DFT results

At the GGA-PBEsol level, omega-phase Nb shows a mean atomic volume of 17.8 Å³ per atom. When Nb (Im-3m) is measured, the volume is 17.98 Å³/atom (diffraction). According to PET-MAD-S 1.6 (machine-learned potential), Zr3CN in R-3 (+1.6% uniaxial strain parallel to [0001]) has a strain energy per atom of 2.997 meV atom⁻¹ and a uniaxial stress (tension positive) of 4.075 GPa. According to PW91, Cd3SeTe2 in P-3m1 (at 4.5 GPa) has a theoretical E_g of 0.00 eV. At the GGA-PBEsol level, Na6AsPSe8 in P-4 (+1.5% (001) biaxial strain) shows a strain along the (001) plane normal of -1.135 %. According to GGA-PBEsol, a nanosheet of GeGa2Se4 has a density of states N(E) averaged over approximately E_F ± 0.2 eV of 0.187 states/eV per atom. At the GGA-PBEsol level, Sc4InN5 in Immm (-1.2% uniaxial strain along [001]) shows a theoretical E_g of 0.53 eV. According to GGA-PBE, SiSSe in I2_12_12_1 has a calculated density of 3.041 g/cm^3, an average nearest-neighbour interatomic distance of 2.209 angstrom, a cell parameter a of 5.697 angstrom, a cell parameter along the b axis of 5.939 angstrom, a unit-cell parameter c of 8.981 angstrom and an average of the 4 shortest interatomic distances from the Si site of 2.232 angstrom. Experiment gives SiSSe (phase not stated) a density of 2.63 g/cm³ (orthorhombic, shock-synthesised). At the PET-OMat-S (machine-learned potential) level, Mg3YSi2 in P6/mmm shows an enthalpy of formation of -0.12 eV/atom. According to GW (G0W0@PBE), AlGa3O6 in Cm has a theoretical E_g of 4.76 eV. In experiments on Al0.5Ga1.5O3 (alloy, monoclinic beta, C2/m), the band gap is 5.15 eV (film, XPS energy loss onset). At the GGA-PBE level, In4GaSb5 in R3m (-1% uniaxial strain along [11-20]) shows a theoretical E_g of 0.00 eV. Experiment gives unstrained Ga0.2In0.8Sb (alloy, F-43m) a band gap of 0.23 eV (polycrystal, 300 K, electrical and optical). According to SevenNet-l3i5+D3(BJ) (machine-learned potential), Ti2NiMgO6 in R3 (remark: without LO-TO splitting) has a top zone-centre optical mode of 678 cm-1. At the optB88-vdW level, HfW2VO8 in P-4m2 (remark: doubtful: it includes the strain energy of another functional's geometry) shows an enthalpy of formation of -2.74 eV/atom.